Calculated properties

Crystal; Space group; System; Functional; Remark; Volume [Å³/atom]; lab value
ScHfIrRh; #216; -; rSCAN; -; 17; -
MgIr3; Imm2; at 3 GPa; HISS+SOC; -; 14; -
Ta2Nb3; Fmmm; -; hybrid DFT (HSE06); -; 18; -
Hf2Nb5; R-3m; -; hybrid DFT (HSE06); -; 19; -
MoRhCu2; #123; -; DFT (PBEsol); -; 13; -
Sn3Ge2Pb; I-4m2; -; rev-vdW-DF2; -; 34; -
Y3AlN; #221; -; DFT (r2SCAN); -; 22; -
Cs2Ge2O3; #166; -; GAM; -; 26; -
MoTa2NbC4; P4/mmm; -; SevenNet-l3i5 (machine-learned potential); -; 11; -
Ca2La4Pd3Pt3; #139; -; DFT (r2SCAN); -; 24; -
Li5AgH4At2; C222; -; hybrid DFT (HSE06); -; 16; -
Ba2Sr2Mg4SiGe3; I4mm; -; DFT (PBEsol); -; 27; -
TiTe2; Fd-3m; -; HSEsol; -; 27; TiTe2 (P-3m1): volume 26.76 Å³/atom (diffraction)
Al2SnSi3O11; #1; -; rVV10; -; 14; -
Na3BiSb2Te6; C2/m; -; DFT (PBEsol); doubtful: it relaxed to a cell whose proportions differ from the given one's by over 8%; 31; -
β-InSe; -; -1% uniaxial strain along [1-100]; DFT (LDA); -; 28; -
Ir3Ga; #140; -; DFT (LDA); -; 14; -
B3 ZnO; -; +3% uniaxial strain along [001]; PET-OMat-S (machine-learned potential); -; 12; unstrained ZnO (P63mc): volume 11.90 Å³/atom (298 K, diffraction)
Pd3Sn; #166; -; PET-OMat-S (machine-learned potential); -; 16; Pd3Sn (Pm-3m): volume 15.71 Å³/atom (diffraction)
BaRh2GaP; #42; -; PET-OMat-S (machine-learned potential); -; 21; -
beta-Sn; I41/amd; -0.8% biaxial strain in the (100) plane; MACE-MPA-0 (machine-learned potential); -; 28; unstrained Sn (I41/amd): volume 27.05 Å³/atom (diffraction)
ScAl2Si2; #164; -; DFT (PBEsol); -; 18; -
LuTi2Ga4; I4/mmm; -; DFT (PBEsol); -; 17; -
Li2HfZn2In; #139; -; PET-OMAD-S (machine-learned potential); -; 16; -
Sc2Te; #194; -; PET-MAD-S 1.6 (machine-learned potential); -; 26; -
CaIrNiSi2; #119; -; DFT (LDA); -; 15; -
Na2PbGeBr6; #146; at 3 GPa; DFT (PBEsol); -; 28; -
PbSnTe2; R3m; -2.4% uniaxial strain along [1-100]; DFT (LDA); -; 32; -
TaRuNiCu; #47; -1.6% biaxial strain in the (001) plane; DFT (r2SCAN); -; 13; -
HfRuCuSi2; #119; +0.75% biaxial strain in the (001) plane; TM; -; 14; -
NaAcSeTe; #160; -; PET-OMat-S (machine-learned potential); -; 34; -
CaAu2F8; C2/m; -; r2SCAN+rVV10; -; 15; -